DFT results

Compound & Functional & Crystallographic density D$_{x}$ [g/cc] & Average nearest-neighbor distance [angstrom] & Unit-cell parameter a [angstrom] & Unit cell dimension b [angstrom] & Lattice parameter c [angstrom] & Mean Sb-site bond distance (CN = 4) [angstrom] & experimental value \\
\hline
marcasite-type RuSb$_{2}$ & DFT (r2SCAN) & 8.875 & 2.643 & 5.977 & 6.713 & 3.214 & 2.715 & density = 9.063 g/cm³ (loellingite, 298 K), a = 5.951, b = 6.674, c = 3.179 Å (diffraction, on the paper's own axes) \\